Computed values

| Compound | Space group | Method | Remark | Result | lab value |
|---|---|---|---|---|---|
| Li6BBiN2 | No. 1 | HSE06 | - | theoretical lowest direct bandgap 2.00 eV | - |
| Cs3FeO4 | P212121 | r²SCAN+U | - | theoretical lowest direct bandgap 0.91 eV | - |
| BeH2 | I-42d | r2SCAN | - | theoretical lowest direct bandgap 6.35 eV | - |
| Li3Nd2LuSe2S4 | No. 164 | HSE06 | 4f levels left out | theoretical lowest direct bandgap 3.23 eV; theoretical Eg (with SOC) 2.06 eV | - |
| neon (Ne) | No. 225 | r²SCAN+rVV10 | - | theoretical lowest direct bandgap 13.26 eV | Ne (Fm-3m): band gap = 21.58 eV (at an unstated temperature, by optical transmission, on a film) |
| LiRhSi2O6 | C2/c | r2SCAN | - | theoretical lowest direct bandgap 2.19 eV | - |
| lead lutetium titanium oxide (PbLu2TiO6) | No. 11 | HSE06 | - | theoretical lowest direct bandgap 3.82 eV | - |
| manganese beryllium phosphide (MnBe2P2) | No. 122 | r²SCAN+rVV10 | - | theoretical lowest direct bandgap 1.20 eV | - |
| rubidium gold indium iodide (Rb2AuInI6) | No. 12 | HSE06 | - | theoretical lowest direct bandgap 1.91 eV | - |
| SrCuSF | No. 129 | HSE06 | - | theoretical lowest direct bandgap 2.81 eV; density 4.93 g/cc; energy above the convex hull of competing phases -20 meV per atom | band gap = 3.1 eV |
| Ni3O2(OH)4 | No. 12 | r2SCAN | - | theoretical lowest direct bandgap 0.81 eV | - |
| lithium calcium magnesium oxide (Li6Ca3Mg2O8) | No. 166 | HSE06 | - | theoretical lowest direct bandgap 6.21 eV | - |
| hexagonal perovskite cesium magnesium chloride | - | HSE06 | - | theoretical lowest direct bandgap 6.66 eV | band gap = 8.5 eV |
| CaGeO3 | C2/c | r²SCANh | - | theoretical lowest direct bandgap 4.91 eV; density 4.01 g/cc | CaGeO3 (perovskite, Pnma): density = 5.17 g/cm³ |
| scheelite-type YAsO4 | I41/a | HSE06 | - | theoretical lowest direct bandgap 6.14 eV | - |
| silver copper iron telluride (AgCuFe2Te4) | No. 6 | HSE06 | - | theoretical lowest direct bandgap 1.03 eV | - |